an independent-particle absorption spectrum (r2SCAN, shifted to HSE06's gap) gives rhombohedral Rb2K2BeAs2 (R-3m, no. 166) a high-frequency dielectric constant ε∞ in the independent-particle approximation of 4.72, a polarization-dependent absorption edge shift of 0.09 eV and a computed optical absorption edge minus bandgap of 0.85 eV. an independent-particle absorption spectrum (r2SCAN+rVV10, shifted to HSE06's gap) predicts that tetragonal LiCu2VS4 (P-42m, no. 111) has a high-frequency dielectric constant ε∞ in the independent-particle approximation of 5.98, a static birefringence Δn (IPA) of 0.300, a long-wavelength refractive index (IPA) of 2.44, a polarization-dependent absorption edge shift of 0.07 eV and a computed optical absorption edge minus bandgap of 0.70 eV. Measurements on BP (F-43m) find an electronic permittivity of 7.8 (300 K). Measurements on BP (zincblende, F-43m) find a refractive index of 3.1 (300 K). an independent-particle absorption spectrum (r2SCAN, shifted to HSE06's gap) gives wurtzite BP a high-frequency dielectric constant ε∞ in the independent-particle approximation of 8.01, a static birefringence Δn (IPA) of 0.066, a long-wavelength refractive index (IPA) of 2.83, a polarization-dependent absorption edge shift of 0.44 eV and a computed optical absorption edge minus bandgap of 2.13 eV. r2SCAN+rVV10 with independent particles and r2SCAN+rVV10's gap predicts that trigonal InSiTe3 (P-31m, no. 162) has a high-frequency dielectric constant ε∞ in the independent-particle approximation of 11.99 and a polarization-dependent absorption edge shift of 0.07 eV. r2SCAN+rVV10 with independent particles and HSE06's gap predicts that triclinic K2Au2SnS4 (P-1, no. 2) has a high-frequency dielectric constant ε∞ in the independent-particle approximation of 5.08, a Vd of 12.6, a polarization-dependent absorption edge shift of 0.21 eV, a photovoltaic efficiency limit for an absorber thickness of 500 nm of 3.0 % and an optical absorption coefficient α at 589 nm of 0.00 per μm. r2SCAN with independent particles and HSE06's gap gives AgI3 (P-6m2) (gap: HSE06, wavelength: 589, thickness: 500) a high-frequency dielectric constant ε∞ in the independent-particle approximation of 4.27. r2SCAN with independent particles and HSE06's gap predicts that valentinite (Sb2O3) has a high-frequency dielectric constant ε∞ in the independent-particle approximation of 4.68, a Vd of 17.4, a polarization-dependent absorption edge shift of 0.40 eV, a photovoltaic efficiency limit for an absorber thickness of 500 nm of 1.9 % and an optical absorption coefficient α at 589 nm of 0.00 per μm. r2SCAN+D4 with independent particles and r2SCAN+D4's gap gives orthorhombic HgI2 (Pna21, no. 33) a high-frequency dielectric constant ε∞ in the independent-particle approximation of 5.66 and a polarization-dependent absorption edge shift of 0.05 eV. r2SCAN with independent particles and HSE06's gap predicts that SrCaSi2N4 (I-4) (gap: HSE06, wavelength: 589, thickness: 500) has a high-frequency dielectric constant ε∞ in the independent-particle approximation of 4.38. As measured, CuAlO2 (R-3m) has an electronic permittivity of 5.1 (single crystal, in the basal plane, fit to refractive-index dispersion from interference fringes). r2SCAN+rVV10 with independent particles and HSE06's gap gives 3R-CuAlO2 a high-frequency dielectric constant ε∞ in the independent-particle approximation of 4.63, a Vd of 14.6, a polarization-dependent absorption edge shift of 0.06 eV and an optical absorption coefficient α at 589 nm of 0.00 per μm. r2SCAN+rVV10 with independent particles and r2SCAN+rVV10's gap gives hexagonal KSnAs (P63mc, no. 186) a high-frequency dielectric constant ε∞ in the independent-particle approximation of 9.69 and a polarization-dependent absorption edge shift of 0.65 eV. In experiments on SbSI (phase not stated), the electronic permittivity is 10 (along c, 295 K). r2SCAN+D4 with independent particles and r2SCAN+D4's gap gives monoclinic SbSI (C2/m, no. 12) (gap: own, wavelength: 589, thickness: 500) a high-frequency dielectric constant ε∞ in the independent-particle approximation of 9.23. As measured, SnS (Pnma) has an electronic permittivity of 19 (single crystal, along b, 300 K, oscillator fit to polarised far-infrared reflectivity). r2SCAN with independent particles and r2SCAN's gap gives SnS (P213) (gap: own, wavelength: 589, thickness: 500) a high-frequency dielectric constant ε∞ in the independent-particle approximation of 9.21. an independent-particle absorption spectrum (r2SCAN, shifted to HSE06's gap) gives CuPt-ordered Ga2AsP a high-frequency dielectric constant ε∞ in the independent-particle approximation of 9.66, a static birefringence Δn (IPA) of 0.002, a long-wavelength refractive index (IPA) of 3.11, a polarization-dependent absorption edge shift of 0.01 eV and a computed optical absorption edge minus bandgap of 0.23 eV. r2SCAN with independent particles and r2SCAN's gap gives hexagonal Na2LiAs (P63/mmc, no. 194) a high-frequency dielectric constant ε∞ in the independent-particle approximation of 6.90 and a polarization-dependent absorption edge shift of 0.60 eV. r2SCAN+rVV10 with independent particles and HSE06's gap predicts that orthorhombic CdSnSBr2 (Cmcm, no. 63) has a high-frequency dielectric constant ε∞ in the independent-particle approximation of 5.72, a Vd of 12.3, a polarization-dependent absorption edge shift of 0.23 eV, a photovoltaic efficiency limit for an absorber thickness of 500 nm of 2.7 % and an optical absorption coefficient α at 589 nm of 0.00 per μm. r2SCAN with independent particles and HSE06's gap gives Hg3BO3 (R-3) a high-frequency dielectric constant ε∞ in the independent-particle approximation of 5.75, a polarization-dependent absorption edge shift of 0.02 eV, a photovoltaic efficiency limit for an absorber thickness of 500 nm of 4.9 % and an optical absorption coefficient α at 589 nm of 0.00 per μm. r2SCAN+rVV10 with independent particles and HSE06's gap predicts that monoclinic AsTeI (C2/m, no. 12) has a high-frequency dielectric constant ε∞ in the independent-particle approximation of 13.47, a polarization-dependent absorption edge shift of 0.14 eV and an optical absorption coefficient α at 589 nm of 27.53 per μm. r2SCAN with independent particles and rev-vdW-DF2's gap predicts that rhombohedral InGaS2 (R3m, no. 160) has a high-frequency dielectric constant ε∞ in the independent-particle approximation of 7.86 and a polarization-dependent absorption edge shift of 1.13 eV. r2SCAN with independent particles and r2SCAN's gap predicts that SrCeN2 (R-3m) has a high-frequency dielectric constant ε∞ in the independent-particle approximation of 8.52 and a polarization-dependent absorption edge shift of 0.18 eV. r2SCAN with independent particles and r2SCAN's gap predicts that rhombohedral LuZnPO (R-3m, no. 166) has a high-frequency dielectric constant ε∞ in the independent-particle approximation of 8.40 and a polarization-dependent absorption edge shift of 0.12 eV. an independent-particle absorption spectrum (r2SCAN, shifted to HSE06's gap) predicts that In2ZrBr6 (Fm-3m) has a high-frequency dielectric constant ε∞ in the independent-particle approximation of 4.62, a Vd of 13.6, a polarization-dependent absorption edge shift of 0.00 eV and a computed optical absorption edge minus bandgap of 0.33 eV. r2SCAN with independent particles and HSE06's gap predicts that RbMoAsO6 (Ima2) has a high-frequency dielectric constant ε∞ in the independent-particle approximation of 4.52, a Vd of 14.4, a polarization-dependent absorption edge shift of 0.17 eV and an optical absorption coefficient α at 589 nm of 0.00 per μm. an independent-particle absorption spectrum (r2SCAN, shifted to HSE06's gap) gives antifluorite Rb2O a high-frequency dielectric constant ε∞ in the independent-particle approximation of 3.15, a static birefringence Δn (IPA) of 0.000, a long-wavelength refractive index (IPA) of 1.78, a Vd of 12.9, a polarization-dependent absorption edge shift of 0.00 eV and a computed optical absorption edge minus bandgap of 0.68 eV.